DFT results

Q: What does DD-r²SCANH give for PbO [P63mc]?
A: The calculated E_g^dir is 3.192 eV.
In the lab, PbO (P4/nmm) shows a smallest direct gap of 2.84 eV (300 K, optical absorption).

Q: What does r²SCAN+D3(BJ) give for PtSSe [P3m1] (+1% uniaxial strain along [11-20], other dimensions held)?
A: The calculated E_g^dir is 0.690 eV.

Q: What does r²SCAN0 give for Tl6WO12 [R-3]?
A: The calculated E_g^dir is 2.378 eV.

Q: What does M11 give for beta-BBO (barium metaborate) (+2% uniaxial strain along [0001], other dimensions held)?
A: The calculated E_g^dir is 11.65 eV.